{"compound": "NbCoNO", "space_group": "P4/nmm, No. 129", "method": "r²SCAN", "electronic density of states near the Fermi level (within about 0.2 eV) [states/eV per atom]": 0.371}
{"compound": "Ta3Bi4", "space_group": "I4/mmm, No. 139", "method": "MS-B86bl", "electronic density of states near the Fermi level (within about 0.2 eV) [states/eV per atom]": 0.884}
{"compound": "Sc3PBi2", "space_group": "P-3m1, No. 164", "method": "HSE06", "electronic density of states near the Fermi level (within about 0.2 eV) [states/eV per atom]": 0.192}
{"compound": "Pt3In", "space_group": "I4/mmm, No. 139", "system": "+1.6% uniaxial strain along [110]", "method": "r²SCAN", "electronic density of states near the Fermi level (within about 0.2 eV) [states/eV per atom]": 0.833, "mean magnitude of the group velocity on the Fermi surface [10⁵ m/s]": 3.533, "ΔE vs. the undeformed cell [meV/atom]": 1.640, "σ_uniaxial (tensile > 0) [GPa]": 1.913}
{"compound": "NpPt", "space_group": "Cmcm, No. 63", "system": "+3% biaxial strain in the (001) plane, other dimensions held", "method": "HSE06", "remark": "doubtful: the cell isn't fully relaxed", "electronic density of states near the Fermi level (within about 0.2 eV) [states/eV per atom]": 0.535, "spin polarisation near the Fermi level [%]": 13.83, "highest spin moment of any atom [μB]": 3.847, "ΔE vs. the undeformed cell [meV/atom]": 23.59, "average in-plane stress (tensile positive) [GPa]": 5.096}
{"compound": "CrPt6Bi", "space_group": "P4/mmm, No. 123", "method": "LDA", "electronic density of states near the Fermi level (within about 0.2 eV) [states/eV per atom]": 1.138, "spin polarisation near the Fermi level [%]": 55.61, "highest spin moment of any atom [μB]": 2.759}
{"compound": "TiTaMo2O6", "space_group": "R3, No. 146", "method": "r²SCAN", "remark": "doubtful: a missing or small moment may come from starting with too little spin, or none", "electronic density of states near the Fermi level (within about 0.2 eV) [states/eV per atom]": 0.719}
{"compound": "MnGe", "space_group": "P213, No. 198", "system": "spins parallel", "experiment": "MnGe (B20 cubic, P213): ordered moment 1.83 μB (for Mn, 10 K, neutron powder diffraction)", "method": "LDA", "electronic density of states near the Fermi level (within about 0.2 eV) [states/eV per atom]": 0.982, "spin polarisation near the Fermi level [%]": -18.38, "highest spin moment of any atom [μB]": 1.076}
{"compound": "PtTa2Te6", "space_group": "C2/m, No. 12", "method": "rev-vdW-DF2", "electronic density of states near the Fermi level (within about 0.2 eV) [states/eV per atom]": 0.502}
{"compound": "HfZrTaS6", "space_group": "P3m1", "method": "r2SCAN+D3(BJ)", "electronic density of states near the Fermi level (within about 0.2 eV) [states/eV per atom]": 0.283}
{"compound": "Ca3Ag2Al", "space_group": "P4/mmm", "method": "WC", "electronic density of states near the Fermi level (within about 0.2 eV) [states/eV per atom]": 0.664}
{"compound": "PtSn4", "space_group": "Ccce, No. 68", "method": "LDA", "electronic density of states near the Fermi level (within about 0.2 eV) [states/eV per atom]": 0.328}
{"compound": "Ti2VNi3", "space_group": "R-3m, No. 166", "system": "+2% uniaxial strain along [1-100]", "method": "MS2", "electronic density of states near the Fermi level (within about 0.2 eV) [states/eV per atom]": 1.339}
{"compound": "Ni2P", "space_group": "I4/mcm", "method": "LDA", "electronic density of states near the Fermi level (within about 0.2 eV) [states/eV per atom]": 0.582}
{"compound": "V3Cr2Al", "space_group": "P4/mmm, No. 123", "method": "r²SCAN", "electronic density of states near the Fermi level (within about 0.2 eV) [states/eV per atom]": 0.699}
{"compound": "SrVFeP2", "space_group": "I-4m2, No. 119", "method": "r2SCAN+SOC", "remark": "doubtful", "electronic density of states near the Fermi level (within about 0.2 eV) [states/eV per atom]": 0.611, "highest spin moment of any atom [μB]": 2.434, "largest orbital moment magnitude on any atom [μB]": 0.049}